In experiments on Cd2Re2O7 (Fd-3m), a = 10.236 Å (phase I, cubic pyrochlore, 250 K, diffraction). HSEsol gives Cd2Re2O7 in Fd-3m a lattice constant a of 10.131 Å. In experiments on GdScS3 (Pnma), the band gap is 2.1 eV (optical band gap). DFT-r2SCAN gives GdScS<sub>3</sub> in Pnma, #62 a theoretical least direct gap of 2.09 eV. optB88-vdW predicts that ZrGeO4 in I41/a has an elastic constant C33 of 301 GPa, an elastic constant C44 of 73.0 GPa and an elastic constant C66 of 97.0 GPa. rev-vdW-DF2 gives Td-WTe<sub>2</sub> (remark: without LO-TO splitting) a highest zone-center phonon frequency of 231 cm⁻¹. When CsCl (Pm-3m) is measured, the zone-centre TO phonon is 101 cm⁻¹ (single crystal, 298 K). DFT (LDA) gives B2 CsCl a TO phonon at Γ of 111 cm⁻¹. In experiments on Tl2Hg3Te4 (C2/c), the optical gap is 0.9 eV (at an unstated temperature). HSE06, corrected for spin-orbit coupling predicts that Tl<sub>2</sub>Hg<sub>3</sub>Te<sub>4</sub> in C2/c, #15 has a theoretical least direct gap of 1.35 eV. In the lab, Sb2O3 (Fd-3m) shows a volume of 17.10 Å³/atom (diffraction). BLYP gives Sb<sub>2</sub>O<sub>3</sub> in Fd-3m, #227 a volume of 22.7 Å³ per atom. In experiments on IrAs3 (Im-3), the volume is 18.97 Å³/atom (diffraction). r2SCAN+rVV10 predicts that skutterudite IrAs<sub>3</sub> has a volume of 19.1 Å³ per atom. B3LYP gives Ba3MgTa2O9 in P-3m1 a theoretical least direct gap of 5.41 eV. DFT-PBEsol predicts that MnPSe<sub>3</sub> in R-3, #148 has a formation energy of -0.20 eV per atom. PBE0 predicts that Cs<sub>3</sub>Bi<sub>2</sub>I<sub>6</sub>Cl<sub>3</sub> in P-3m1, #164 has a formation energy of -1.24 eV per atom. revPBE gives monoclinic Al<sub>2</sub>Mo<sub>3</sub>O<sub>12</sub> a volume of 16.2 Å³ per atom.